Relaxed structures from a DFT study of Er on Nb's site in LiNbO3 (R3c)

They can include metastable forms and reference structures, such as a clean host or a free molecule. Learned potentials proposed many of the starting structures, and made any amorphous part.

A periodic cell (ErLi38Nb37O114, charge +4, atomic moments summing to 1.7 μB), relaxed in r2SCAN:
190
Lattice="7.7065 10.3818 4.6279 12.8441 -1.4831 -4.6279 -5.1376 11.8649 -4.6279" pbc="T T T"
O 8.464 8.915 -7.735
O 6.078 10.503 -7.62
O 8.685 11.834 -7.525
Li 10.346 8.891 -7.051
Li 5.045 8.875 -6.968
O 8.213 12.635 -6.392
Nb 10.342 15.011 -6.423
Er 7.73 10.197 -6.282
Nb 10.256 5.947 -6.234
Nb 2.556 10.365 -6.21
O 9.254 13.217 -5.555
O 6.835 5.714 -5.362
O 4.527 7.518 -5.369
O 11.75 9.058 -5.384
O 9.708 10.16 -5.356
O 12.164 11.933 -5.35
O 11.857 14.61 -5.36
O 11.822 17.904 -5.368
O 12.201 2.927 -5.267
O 9.299 4.533 -5.332
O 11.943 5.731 -5.343
O 9.565 7.429 -5.308
O 6.577 8.679 -5.3
O 1.55 9.01 -5.336
O -0.914 10.202 -5.337
O 4.237 10.189 -5.349
O 1.899 11.925 -5.338
O 4.172 13.439 -5.32
O 6.859 14.536 -5.291
O 9.544 16.308 -5.321
Li 0.061 11.798 -4.658
Li 10.301 2.908 -4.638
Li 2.547 7.423 -4.596
Li 12.842 7.401 -4.589
Li 12.813 16.307 -4.626
Li 7.683 16.367 -4.623
Li 7.713 7.283 -4.546
Li 4.862 11.803 -4.47
Li 10.359 11.803 -4.538
Nb -2.301 13.402 -4.117
Nb 10.216 -0.048 -3.914
Nb 7.791 4.408 -3.942
Nb 12.835 4.514 -3.927
Nb -0.001 8.895 -3.893
Nb 12.827 13.333 -3.921
Nb 2.557 13.369 -3.919
Nb 10.258 17.788 -3.9
Nb 15.415 17.755 -3.94
Nb 5.096 8.876 -3.841
Nb 10.285 8.856 -3.842
Nb 7.714 13.489 -3.799
Li 12.775 1.615 -3.531
O 5.862 10.493 -3.171
O 8.648 11.919 -3.248
O 5.829 1.548 -3.052
O 10.919 1.523 -3.057
O 13.877 3.105 -3.094
O 6.038 4.295 -3.06
O 8.53 8.734 -3.094
O 16.065 10.441 -3.059
O -1.557 11.997 -3.082
O 11.121 13.147 -3.079
O -1.851 14.91 -3.086
O 13.517 14.899 -3.057
O 13.741 17.628 -3.053
O 8.558 -0.192 -3.031
O 3.564 3.112 -3.041
O 8.703 3.067 -2.989
O 11.204 4.234 -2.997
O 3.241 6.005 -3.048
O 8.37 5.981 -3.041
O 13.558 5.996 -3.024
O 0.967 7.529 -3.026
O 11.298 7.473 -3.046
O -1.688 8.695 -3.016
O 3.39 8.728 -3.04
O 13.716 8.715 -3.039
O 0.665 10.446 -3.024
O 10.97 10.388 -2.969
O 3.548 11.997 -3.032
O 13.808 11.994 -3.03
O 0.876 13.192 -3.031
O 6.043 13.174 -3.049
O 16.3 13.152 -3.046
O 3.249 14.893 -3.035
O 8.5 14.895 -2.955
O 0.968 16.435 -3.021
O 6.167 16.414 -3.042
O 16.407 16.401 -3.037
O 11.277 16.451 -3.032
O 3.465 17.591 -3.049
O 8.583 17.607 -3.021
O 10.923 19.335 -3.034
O 6.059 7.533 -2.924
Li 7.698 1.447 -2.296
Li 0.009 5.935 -2.3
Li 5.098 5.949 -2.338
Li 10.283 5.878 -2.26
Li 15.413 6.04 -2.302
Li 2.534 10.386 -2.286
Li 7.693 10.417 -2.305
Li 12.854 10.372 -2.275
Li 10.352 14.846 -2.256
Li 15.417 14.791 -2.328
Li 0.002 14.86 -2.261
Li 5.133 14.85 -2.276
Li 7.687 19.298 -2.296
Nb 5.234 3.078 -1.708
Nb 10.315 2.913 -1.593
Nb 2.556 7.42 -1.59
Nb 7.718 7.428 -1.606
Nb 12.836 7.424 -1.577
Nb 17.97 7.397 -1.603
Nb 15.406 11.846 -1.601
Nb 0.006 11.919 -1.643
Nb 5.114 11.856 -1.584
Nb 10.276 11.859 -1.604
Nb 2.574 16.306 -1.598
Nb 12.906 16.278 -1.637
Nb 5.125 20.779 -1.583
Nb 7.688 16.37 -1.547
O 4.234 1.586 -0.781
O 9.246 10.505 -0.769
O 6.81 11.674 -0.762
O 9.579 13.412 -0.752
O 4.134 19.386 -0.754
O 1.654 2.757 -0.712
O 6.835 2.799 -0.732
O 4.452 4.501 -0.728
O 9.653 4.462 -0.72
O 6.743 6.028 -0.705
O 1.552 6.051 -0.746
O 11.845 6.052 -0.717
O 4.23 7.227 -0.717
O 9.379 7.227 -0.727
O 14.519 7.213 -0.725
O 7.013 8.945 -0.719
O 17.293 8.948 -0.725
O 1.858 8.959 -0.72
O 12.151 8.957 -0.706
O 4.136 10.481 -0.746
O 14.391 10.496 -0.73
O 1.641 11.674 -0.733
O 11.911 11.706 -0.704
O 17.083 11.655 -0.741
O 4.453 13.392 -0.732
O 14.733 13.396 -0.719
O 1.547 14.962 -0.722
O 6.712 14.953 -0.731
O 11.848 14.987 -0.74
O 4.243 16.121 -0.714
O 9.375 16.173 -0.701
O 1.877 17.846 -0.731
O 6.977 17.876 -0.694
O 1.66 20.559 -0.732
O 1.859 0.059 -0.645
O 19.606 10.514 -0.645
Li 2.53 4.461 -0.142
Li 7.789 4.437 0.015
Li 5.11 8.899 0.023
Li 10.263 8.909 0.039
Li 15.382 8.88 0.012
Li 7.7 13.339 -0.032
Li 2.565 13.35 0.026
Li 12.842 13.354 -0.038
Li 5.116 17.806 0.014
Nb 5.24 5.946 0.653
Nb 10.294 5.925 0.73
Nb 2.542 10.372 0.711
Nb 7.687 10.365 0.7
Nb 12.842 10.375 0.733
Nb 5.134 14.838 0.721
Nb 10.258 14.849 0.705
O 3.474 5.829 1.593
O 5.828 7.473 1.58
O 10.946 7.466 1.606
O 3.569 9.033 1.578
O 8.698 9.033 1.589
O 13.813 9.017 1.613
O 6.027 10.209 1.599
O 11.155 10.206 1.605
O 8.4 11.919 1.553
O 6.12 13.437 1.584
O 8.593 14.661 1.592
O 5.828 16.339 1.62
Li 10.278 11.888 2.163
Li 7.735 7.415 2.322
Li 5.087 11.848 2.302
Nb 7.682 13.311 2.949
Li 7.669 10.313 4.488

A periodic cell (ErLi38Nb37O114, charge -1, atomic moments summing to 0.9 μB), relaxed in r2SCAN:
190
Lattice="7.7065 10.3818 4.6279 12.8441 -1.4831 -4.6279 -5.1376 11.8649 -4.6279" pbc="T T T"
O 8.458 8.923 -7.73
O 6.047 10.469 -7.748
O 8.605 11.8 -7.747
Li 7.701 13.411 -7.01
Li 5.142 8.885 -6.917
Li 10.298 8.923 -6.91
Er 7.718 10.391 -6.271
Nb 10.273 5.945 -6.23
Nb 2.574 10.39 -6.229
Nb 10.272 14.819 -6.228
O 12.171 3.024 -5.363
O 9.282 4.568 -5.359
O 6.798 5.751 -5.357
O 11.949 5.752 -5.357
O 1.562 9.031 -5.364
O -0.898 10.214 -5.356
O 1.878 11.934 -5.355
O 12.177 11.918 -5.356
O 4.123 13.476 -5.376
O 6.817 14.557 -5.399
O 11.96 14.653 -5.358
O 9.591 16.363 -5.354
O 11.855 17.928 -5.363
O 4.386 7.44 -5.341
O 9.59 7.456 -5.334
O 6.588 8.869 -5.312
O 11.935 8.978 -5.341
O 4.224 10.225 -5.336
O 9.596 10.182 -5.305
O 6.843 12.202 -5.331
O 9.298 13.465 -5.336
Li 10.291 2.961 -4.649
Li 2.563 7.45 -4.591
Li 7.69 7.409 -4.616
Li 12.841 7.403 -4.597
Li -0.005 11.868 -4.608
Li 5.048 11.9 -4.574
Li 10.311 11.863 -4.622
Li 7.724 16.344 -4.591
Li 12.839 16.321 -4.614
Nb 10.25 -0.016 -3.941
Nb 7.689 4.475 -3.949
Nb 12.88 4.467 -3.942
Nb -0.002 8.907 -3.916
Nb 5.226 8.898 -3.944
Nb 10.249 8.978 -3.942
Nb -2.559 13.366 -3.918
Nb 2.552 13.362 -3.919
Nb 12.843 13.353 -3.922
Nb 10.257 17.828 -3.94
Nb 15.419 17.799 -3.92
Nb 7.717 13.38 -3.85
O 8.569 -0.165 -3.054
O 10.948 1.547 -3.088
O 3.568 3.089 -3.052
O 8.692 3.088 -3.058
O 13.867 3.096 -3.058
O 6.03 4.279 -3.051
O 13.556 5.994 -3.052
O 11.325 7.545 -3.061
O 3.453 8.688 -3.061
O 0.699 10.452 -3.058
O 5.849 10.481 -3.065
O 16.104 10.455 -3.059
O 3.586 12.011 -3.055
O 8.676 11.951 -3.068
O 11.156 13.165 -3.052
O 3.259 14.9 -3.052
O 8.42 14.952 -3.052
O 6.144 16.434 -3.057
O 11.268 16.452 -3.06
O 3.472 17.616 -3.053
O 5.831 1.548 -3.042
O 11.202 4.266 -3.04
O 3.256 5.967 -3.032
O 8.392 5.988 -3.044
O 0.979 7.54 -3.05
O 6.114 7.52 -2.971
O -1.678 8.731 -3.036
O 8.601 8.722 -3.025
O 13.77 8.743 -3.022
O 11.003 10.436 -2.969
O -1.561 11.993 -3.042
O 13.835 11.985 -3.049
O 0.895 13.187 -3.041
O 16.301 13.19 -3.045
O -1.858 14.905 -3.045
O 13.524 14.885 -3.047
O 0.995 16.43 -3.037
O 16.408 16.424 -3.049
O 8.595 17.647 -3.042
O 13.735 17.614 -3.043
O 10.956 19.35 -3.045
O 6.059 13.244 -2.947
Li 7.687 1.479 -2.309
Li 0.016 5.94 -2.3
Li 5.132 5.929 -2.282
Li 10.305 5.958 -2.342
Li 15.414 5.951 -2.302
Li 2.598 10.376 -2.338
Li 7.71 10.375 -2.266
Li 12.867 10.384 -2.286
Li 0.002 14.831 -2.29
Li 10.29 14.847 -2.308
Li 15.402 14.841 -2.313
Li 5.133 14.868 -2.285
Li 7.708 19.296 -2.294
Nb 10.22 2.954 -1.672
Nb 0.014 2.97 -1.607
Nb 5.138 2.973 -1.61
Nb 7.707 7.412 -1.595
Nb 12.799 7.429 -1.639
Nb 17.981 7.423 -1.612
Nb 2.606 7.462 -1.636
Nb 0.005 11.845 -1.594
Nb 5.143 11.878 -1.595
Nb 10.296 11.865 -1.6
Nb 15.408 11.871 -1.617
Nb 2.569 16.315 -1.606
Nb 7.71 16.336 -1.596
Nb 12.809 16.337 -1.613
Nb 5.132 20.767 -1.6
O 1.706 2.808 -0.763
O 1.577 6.078 -0.754
O 17.268 8.974 -0.772
O 19.556 10.508 -0.752
O 17.085 11.701 -0.761
O 9.576 13.413 -0.751
O 11.839 14.94 -0.751
O 4.144 19.385 -0.755
O 1.89 0.065 -0.735
O 4.158 1.606 -0.745
O 6.82 2.804 -0.733
O 4.462 4.517 -0.731
O 9.621 4.485 -0.738
O 6.739 6.043 -0.707
O 11.86 6.043 -0.735
O 4.255 7.235 -0.72
O 9.4 7.23 -0.734
O 14.513 7.226 -0.747
O 1.89 8.97 -0.729
O 7.032 8.959 -0.722
O 12.164 8.966 -0.718
O 4.166 10.497 -0.742
O 9.283 10.509 -0.73
O 14.409 10.512 -0.735
O 1.706 11.698 -0.746
O 6.822 11.69 -0.722
O 11.949 11.718 -0.701
O 4.448 13.406 -0.711
O 14.721 13.41 -0.734
O 1.585 14.952 -0.726
O 6.721 14.972 -0.724
O 4.253 16.138 -0.737
O 9.384 16.16 -0.722
O 1.883 17.855 -0.742
O 7.01 17.875 -0.732
O 1.674 20.588 -0.738
Li 2.573 4.477 -0.007
Li 7.719 4.45 0.025
Li 5.144 8.899 0.014
Li 10.276 8.906 0.01
Li 15.388 8.896 -0.013
Li 2.57 13.351 0.011
Li 7.706 13.36 0.018
Li 12.845 13.362 0.014
Li 5.133 17.799 0.016
Nb 5.139 5.935 0.719
Nb 10.287 5.942 0.704
Nb 2.574 10.391 0.698
Nb 7.714 10.389 0.713
Nb 12.846 10.383 0.718
Nb 5.139 14.841 0.715
Nb 10.277 14.833 0.7
O 3.473 5.769 1.596
O 5.833 7.48 1.583
O 10.969 7.477 1.58
O 3.577 9.023 1.564
O 8.704 9.017 1.581
O 13.827 9.02 1.585
O 6.037 10.215 1.583
O 11.165 10.209 1.584
O 8.406 11.925 1.582
O 6.136 13.474 1.576
O 8.595 14.653 1.567
O 5.831 16.376 1.584
Li 7.712 7.414 2.327
Li 5.139 11.878 2.316
Li 10.284 11.873 2.329
Li 7.704 10.398 4.616

A periodic cell (ErLi38Nb37O114, charge +1, atomic moments summing to 0.8 μB), relaxed in r2SCAN:
190
Lattice="7.7065 10.3818 4.6279 12.8441 -1.4831 -4.6279 -5.1376 11.8649 -4.6279" pbc="T T T"
O 6.011 10.463 -7.771
O 8.411 8.96 -7.702
O 8.924 11.661 -7.315
Li 10.324 8.879 -7.17
Li 5.036 8.813 -6.93
Li 7.632 13.492 -6.769
Nb 10.289 5.996 -6.263
Er 7.396 10.293 -6.209
Nb 2.597 10.385 -6.221
O 9.472 11.18 -6.179
Nb 10.295 14.864 -6.223
O 9.284 4.618 -5.353
O 9.566 7.6 -5.403
O 11.708 9.099 -5.379
O -0.895 10.203 -5.354
O 4.267 10.215 -5.353
O 12.188 11.943 -5.367
O 9.614 16.418 -5.363
O 12.17 3.03 -5.349
O 6.797 5.751 -5.344
O 11.914 5.81 -5.318
O 4.321 7.402 -5.314
O 6.523 8.707 -5.266
O 1.58 9.035 -5.34
O 1.918 11.934 -5.345
O 6.92 12.145 -5.306
O 4.145 13.501 -5.337
O 9.288 13.571 -5.296
O 11.969 14.666 -5.349
O 6.805 14.756 -5.332
O 11.859 17.928 -5.339
Li 10.301 2.993 -4.614
Li 2.533 7.408 -4.581
Li 7.695 7.377 -4.595
Li 12.891 7.425 -4.625
Li 0.103 11.771 -4.628
Li 5.104 11.914 -4.565
Li 7.734 16.315 -4.568
Li 12.852 16.329 -4.592
Li 10.383 12.074 -4.533
Nb -2.221 13.418 -4.151
Nb 7.78 4.476 -3.968
Nb 10.235 0.048 -3.932
Nb 12.863 4.46 -3.907
Nb 10.339 8.755 -3.853
Nb 0.028 8.856 -3.941
Nb 5.167 8.864 -3.888
Nb 7.631 13.301 -3.915
Nb 2.586 13.363 -3.906
Nb 12.877 13.374 -3.906
Nb 10.28 17.783 -3.889
Nb 15.389 17.813 -3.893
O 5.844 1.565 -3.09
O 6.042 4.333 -3.059
O 11.165 4.275 -3.051
O 8.398 6.021 -3.052
O -1.687 8.702 -3.069
O 13.694 8.702 -3.056
O 8.576 8.765 -3.127
O 10.893 10.431 -3.144
O -1.494 11.967 -3.145
O 8.694 11.962 -3.074
O 11.178 13.162 -3.056
O 8.573 -0.157 -3.041
O 10.961 1.555 -3.023
O 3.574 3.069 -3.038
O 8.693 3.105 -3.044
O 13.84 3.09 -3.026
O 3.246 5.949 -3.002
O 13.532 5.994 -3.009
O 11.25 7.443 -2.968
O 0.968 7.497 -3.035
O 3.399 8.674 -3.046
O 0.673 10.406 -3.027
O 5.81 10.437 -3.026
O 16.076 10.442 -3.046
O 3.56 11.997 -3.023
O 13.841 11.983 -3.034
O 0.9 13.183 -3.035
O 16.3 13.188 -3.021
O -1.832 14.901 -3.048
O 3.259 14.905 -3.03
O 8.347 14.932 -3.041
O 13.539 14.894 -3.025
O 0.997 16.436 -3.023
O 11.266 16.412 -3.037
O 16.39 16.449 -3.024
O 6.098 16.458 -3
O 3.459 17.635 -3.022
O 8.607 17.636 -3.027
O 13.705 17.613 -3.03
O 10.951 19.349 -3.03
O 6.078 7.514 -2.91
O 6 13.212 -2.945
Li 7.719 1.477 -2.293
Li 0.015 5.907 -2.285
Li 15.431 5.93 -2.295
Li 5.108 5.97 -2.264
Li 2.567 10.363 -2.313
Li 7.702 10.379 -2.279
Li 12.82 10.383 -2.321
Li 10.245 14.81 -2.325
Li 0.045 14.854 -2.251
Li 5.125 14.852 -2.255
Li 15.405 14.852 -2.308
Li 7.698 19.276 -2.288
Li 10.263 5.882 -2.223
Nb 5.263 3.102 -1.727
Nb -0.005 2.964 -1.586
Nb 10.282 2.998 -1.584
Nb 2.585 7.441 -1.611
Nb 7.703 7.418 -1.589
Nb 17.959 7.432 -1.592
Nb -0.009 11.887 -1.626
Nb 5.128 11.873 -1.571
Nb 10.257 11.852 -1.621
Nb 15.397 11.864 -1.603
Nb 2.581 16.333 -1.585
Nb 7.717 16.265 -1.61
Nb 12.811 16.325 -1.563
Nb 5.135 20.775 -1.583
Nb 12.901 7.405 -1.544
O 4.296 1.572 -0.807
O 17.275 8.99 -0.765
O 11.945 11.649 -0.774
O 1.894 0.088 -0.659
O 6.839 2.811 -0.737
O 4.469 4.498 -0.729
O 9.584 4.549 -0.731
O 1.542 6.076 -0.724
O 6.748 6.055 -0.687
O 11.884 6.06 -0.676
O 4.24 7.224 -0.71
O 9.395 7.26 -0.73
O 14.562 7.271 -0.695
O 1.871 8.957 -0.718
O 7.036 8.968 -0.722
O 12.163 8.953 -0.726
O 4.121 10.498 -0.714
O 9.281 10.492 -0.728
O 14.428 10.496 -0.724
O 19.595 10.498 -0.683
O 1.639 11.668 -0.722
O 6.811 11.689 -0.711
O 17.101 11.704 -0.746
O 4.44 13.396 -0.669
O 9.58 13.375 -0.734
O 14.735 13.411 -0.719
O 11.847 14.908 -0.729
O 1.589 14.956 -0.716
O 6.706 14.955 -0.681
O 4.253 16.138 -0.702
O 9.384 16.113 -0.706
O 1.885 17.86 -0.717
O 7.044 17.858 -0.742
O 4.145 19.419 -0.718
O 1.664 20.572 -0.736
O 1.679 2.763 -0.647
Li 12.84 13.316 -0.067
Li 2.559 4.512 0.01
Li 5.134 8.901 0.015
Li 10.279 8.904 0.033
Li 15.426 8.913 0.045
Li 2.559 13.341 0.022
Li 7.706 13.344 0.032
Li 5.154 17.81 -0.016
Li 7.731 4.466 0.056
Nb 5.154 5.942 0.733
Nb 10.279 5.95 0.733
Nb 2.555 10.377 0.718
Nb 7.698 10.383 0.72
Nb 12.848 10.381 0.716
Nb 5.134 14.839 0.743
Nb 10.282 14.824 0.711
O 3.461 5.766 1.578
O 5.82 7.485 1.591
O 10.948 7.502 1.601
O 3.545 9.016 1.592
O 8.694 9.04 1.616
O 13.827 9.03 1.605
O 6.022 10.21 1.587
O 11.167 10.221 1.594
O 8.388 11.925 1.603
O 6.13 13.474 1.63
O 8.614 14.619 1.607
O 5.812 16.386 1.637
Li 10.267 11.869 2.168
Li 5.11 11.861 2.312
Li 7.7 7.432 2.352
Li 7.68 10.304 4.547

A periodic cell (ErLi38Nb37O114, charge +3, atomic moments summing to 0.8 μB), relaxed in r2SCAN:
190
Lattice="7.7065 10.3818 4.6279 12.8441 -1.4831 -4.6279 -5.1376 11.8649 -4.6279" pbc="T T T"
O 8.558 11.801 -7.808
O 8.549 8.895 -7.739
O 5.974 10.422 -7.728
Li 10.404 8.811 -7.04
Li 5.022 8.879 -6.971
Er 7.706 10.333 -6.537
Nb 10.262 14.874 -6.276
Nb 10.259 5.96 -6.231
Nb 2.584 10.385 -6.2
O 9.114 13.43 -5.456
O 12.158 3.028 -5.355
O 4.487 7.5 -5.355
O 9.599 7.545 -5.37
O 4.274 10.197 -5.354
O 6.797 14.762 -5.365
O 9.281 4.594 -5.342
O 6.831 5.751 -5.329
O 11.936 5.791 -5.341
O 6.71 8.808 -5.25
O 1.577 9.022 -5.33
O 11.742 9.085 -5.341
O -0.895 10.215 -5.331
O 1.89 11.922 -5.325
O 12.172 11.958 -5.344
O 4.149 13.463 -5.325
O 11.871 14.629 -5.32
O 9.559 16.358 -5.331
O 11.843 17.922 -5.344
O 9.333 10.515 -4.988
Li 10.291 3.021 -4.688
Li 10.395 12.139 -4.66
Li 7.702 16.503 -4.661
Li 2.553 7.413 -4.602
Li 12.863 7.439 -4.624
Li -0.004 11.859 -4.618
Li 12.817 16.309 -4.635
Li 7.786 7.34 -4.535
Li 4.887 11.834 -4.453
O 8.208 10.982 -4.169
Nb 7.683 13.716 -4.04
Nb 10.234 0.009 -3.924
Nb 7.677 4.459 -3.937
Nb 12.819 4.502 -3.931
Nb 5.087 8.826 -3.852
Nb 0.02 8.912 -3.899
Nb 12.881 13.348 -3.904
Nb -2.556 13.368 -3.949
Nb 2.525 13.375 -3.9
Nb 10.285 17.797 -3.9
Nb 15.422 17.777 -3.946
Nb 10.336 8.829 -3.836
O 8.68 11.992 -3.247
O 6.106 13.076 -3.206
O 13.859 3.142 -3.09
O 11.148 4.241 -3.056
O 5.815 10.412 -3.087
O 11.15 13.13 -3.062
O 16.309 13.15 -3.058
O 6.162 16.414 -3.054
O 8.567 -0.165 -3.035
O 5.829 1.533 -3.011
O 8.694 3.046 -3.048
O 3.568 3.093 -3.045
O 6.028 4.262 -3.036
O 3.242 5.985 -3.033
O 8.386 5.953 -3.012
O 13.535 5.995 -3.015
O 0.977 7.534 -3.032
O 11.283 7.464 -3.008
O 8.605 8.636 -3.042
O -1.668 8.689 -3.044
O 3.395 8.725 -3.028
O 13.725 8.707 -3.04
O 16.089 10.444 -3.04
O 0.652 10.46 -3.001
O -1.636 12.001 -2.994
O 3.555 12.007 -3.04
O 13.823 11.984 -3.015
O 0.854 13.18 -3.022
O -1.9 14.89 -3.029
O 3.242 14.895 -3.023
O 8.494 14.941 -2.982
O 13.537 14.915 -3.037
O 0.974 16.432 -3.009
O 11.297 16.447 -3.026
O 16.408 16.423 -3.045
O 3.461 17.608 -3.028
O 8.596 17.623 -3.031
O 13.773 17.673 -2.994
O 10.932 19.341 -3.025
O 11.008 1.452 -2.923
O 6.075 7.5 -2.943
O 10.992 10.373 -2.929
Li 12.909 1.604 -2.679
Li 7.664 1.457 -2.285
Li -0.005 5.935 -2.305
Li 5.108 5.902 -2.259
Li 10.284 5.903 -2.254
Li 15.42 5.951 -2.296
Li 2.547 10.404 -2.279
Li 12.898 10.353 -2.269
Li -0.024 14.848 -2.279
Li 5.128 14.847 -2.289
Li 15.443 14.811 -2.315
Li 7.718 19.296 -2.286
Li 7.653 10.244 -2.219
Li 10.35 14.817 -2.243
Nb 10.148 2.97 -1.67
Nb -0.005 2.981 -1.62
Nb 5.123 2.971 -1.596
Nb 2.555 7.415 -1.583
Nb 7.704 7.381 -1.565
Nb 12.874 7.427 -1.572
Nb 17.978 7.425 -1.595
Nb 10.386 11.834 -1.565
Nb -0.012 11.895 -1.592
Nb 5.154 11.858 -1.617
Nb 15.425 11.857 -1.595
Nb 2.575 16.325 -1.592
Nb 12.868 16.305 -1.611
Nb 7.695 16.382 -1.556
Nb 5.146 20.758 -1.601
O 1.895 0.069 -0.761
O 1.683 2.812 -0.772
O 17.274 8.974 -0.761
O 9.277 10.514 -0.768
O 6.839 11.679 -0.776
O 4.501 13.419 -0.782
O 9.603 13.394 -0.785
O 4.141 19.38 -0.768
O 4.146 1.597 -0.724
O 6.814 2.787 -0.718
O 4.445 4.504 -0.712
O 9.59 4.494 -0.72
O 6.711 6.022 -0.681
O 1.543 6.06 -0.739
O 11.833 6.078 -0.72
O 4.223 7.226 -0.699
O 9.381 7.221 -0.695
O 14.541 7.23 -0.708
O 7.029 8.949 -0.737
O 1.88 8.97 -0.717
O 12.18 8.968 -0.715
O 4.155 10.522 -0.729
O 14.422 10.503 -0.716
O 19.534 10.53 -0.738
O 1.647 11.689 -0.711
O 11.991 11.725 -0.664
O 17.093 11.716 -0.702
O 14.736 13.409 -0.734
O 1.562 14.966 -0.7
O 6.72 14.969 -0.747
O 11.862 14.971 -0.731
O 4.244 16.143 -0.719
O 9.382 16.159 -0.712
O 1.869 17.859 -0.714
O 6.994 17.893 -0.709
O 1.676 20.591 -0.732
Li 7.699 4.443 0.049
Li 2.528 4.472 -0.022
Li 5.143 8.896 0.023
Li 10.282 8.904 0.017
Li 15.42 8.894 0.026
Li 2.598 13.347 0.008
Li 7.721 13.35 -0.03
Li 5.131 17.809 0.031
Li 12.864 13.369 0.052
Nb 5.146 5.93 0.728
Nb 10.283 5.936 0.735
Nb 2.568 10.375 0.72
Nb 7.718 10.387 0.706
Nb 5.151 14.839 0.715
Nb 10.263 14.835 0.712
Nb 12.876 10.36 0.758
O 3.451 5.752 1.633
O 5.815 7.468 1.597
O 10.977 7.463 1.599
O 3.564 9.021 1.583
O 8.715 9.027 1.566
O 13.848 8.997 1.62
O 6.041 10.194 1.581
O 11.178 10.192 1.578
O 8.392 11.923 1.577
O 6.13 13.461 1.564
O 8.585 14.657 1.557
O 5.816 16.367 1.616
Li 7.717 7.427 2.306
Li 5.15 11.859 2.308
Li 10.271 11.857 2.303
Li 7.725 10.434 4.384

A periodic cell (ErLi16Nb15O48, charge +2), relaxed in r2SCAN with forces of up to 0.44 eV/Å left:
80
Lattice="-5.1376 -8.8986 0 -10.2753 0 0 -5.1376 -2.9662 -9.2559" pbc="T T T"
Li -12.824 -7.484 -9.233
Li -10.23 -3.007 -9.225
Nb -17.702 -10.339 -8.687
Nb -12.941 -10.408 -8.528
Nb -15.337 -5.931 -8.536
Nb -10.317 -5.868 -8.532
Li -10.377 -8.742 -8.097
O -17.286 -8.83 -7.659
O -12.234 -8.822 -7.685
O -9.25 -7.265 -7.706
O -14.667 -4.403 -7.7
O -9.578 -4.366 -7.662
O -14.581 -10.557 -7.626
O -14.471 -7.29 -7.576
O -11.934 -6.137 -7.59
O -6.828 -6.022 -7.616
O -11.842 -2.861 -7.649
O -6.762 -2.797 -7.641
O -9.308 -10.401 -7.536
Li -15.429 -8.926 -6.857
Li -12.811 -4.457 -6.871
Li -7.739 -4.327 -6.943
O -9.802 -9.602 -6.404
Nb -7.676 -7.227 -6.384
Nb -12.839 -7.489 -6.186
Er -5.119 -3.097 -6.195
Nb -10.312 -3.011 -6.184
O -8.769 -9.03 -5.507
O -16.104 -10.369 -5.28
O -13.875 -8.821 -5.31
O -11.175 -7.777 -5.253
O -16.415 -7.673 -5.332
O -13.498 -5.961 -5.291
O -8.515 -6.005 -5.262
O -6.255 -4.588 -5.273
O -11.2 -4.409 -5.318
O -13.518 -3.234 -5.293
O -8.594 -3.173 -5.346
Li -15.397 -6.022 -4.606
Li -10.329 -5.93 -4.582
Li -12.822 -1.613 -4.549
Li -8.051 -1.551 -4.438
Nb -15.51 -8.902 -3.908
Nb -7.618 -4.462 -3.941
Nb -12.876 -4.424 -3.922
Nb -10.284 -8.763 -3.747
O -4.23 -1.412 -3.16
O -14.781 -7.357 -3.061
O -7.033 -2.86 -3.078
O -11.97 -9.063 -2.962
O -6.903 -9.083 -3.037
O -9.481 -7.354 -2.956
O -11.798 -5.85 -3.028
O -9.406 -4.602 -3.008
O -4.263 -4.641 -3.009
O -12.156 -2.928 -2.955
O -9.316 -1.327 -2.97
O -6.785 -5.823 -2.902
Li -12.883 -7.344 -2.411
Li -5.151 -2.958 -2.277
Li -10.299 -2.915 -2.342
Li -7.692 -7.413 -2.166
Nb -10.246 -5.741 -1.663
Nb -5.16 -5.958 -1.632
Nb -7.768 -1.46 -1.556
Nb -2.574 -1.507 -1.59
O -8.411 -8.839 -0.729
O -11.202 -7.318 -0.743
O -13.756 -6.164 -0.692
O -8.64 -6.106 -0.702
O -8.715 -2.897 -0.709
O -3.63 -2.828 -0.75
O -11.209 -1.659 -0.683
O -6.075 -1.683 -0.699
O -13.568 -8.865 -0.602
O -6.105 -7.28 -0.639
O -5.79 -4.468 -0.602
O -11.028 -4.367 -0.649
Li -2.663 -4.431 -0.111
Li -0.1 -0.026 0
